Simulation summary

MACE-MPA-0 (machine-learned potential) run on WNbMoAl [P4mm, #99] finished: stiffness matrix element C44 = 55.38 GPa, Poisson's ratio from the Hill-averaged bulk and shear moduli = 0.358, longitudinal sound velocity vl (polycrystalline) = 5.302 km s⁻¹, polycrystalline transverse sound velocity = 2.495 km s⁻¹, θD from the mean sound velocity = 330.7 K
PET-OMat-S (machine-learned potential) run on ordered Rb1.5K0.5O [P-4m2, #115] finished: V/N = 26.1 Å³/atom
PBEsol run on Ca2Ag [I4/mcm, #140] finished: D(E) averaged from about 0.4 eV below to about 0.4 eV above EF = 0.778 states/eV per atom
r2SCAN+SOC run on LiMgRhH6 [F-43m] finished: calculated electronic band gap = 3.15 eV
HSE06 run on titanium(III) phosphide [Fm-3m, #225] finished: V/N = 15.1 Å³/atom
HSE06 run on HfMnAu4 [C2/m, #12] finished: calculated electronic band gap = 0.00 eV
optB88-vdW run on Zr4Sn2CN [P-3m1, #164] finished: V/N = 17.8 Å³/atom
HSE12s run on BaZnSi [P6_3/mmc, #194] finished: D(E) averaged from about 0.2 eV below to about 0.2 eV above EF = 0.145 states/eV per atom
r2SCAN+SOC run on PbFBr [P4/nmm] finished: V/N = 22.6 Å³/atom; vs experiment: volume = 22.10 Å³/atom (diffraction)
optB88-vdW run on NbZr3C2N2 [Cmmm, #65], on the lattice of HfZr3C2N2 finished: D(E) averaged from about 0.2 eV below to about 0.2 eV above EF = 0.338 states/eV per atom
PBEsol run on Ca3PbS4 [P4/mmm, #123], at 2 GPa finished: V/N = 22.6 Å³/atom
WC run on LiYSe2 [P3m1, #156] finished: harmonic average of the effective mass of holes over crystal directions = 0.446 m_e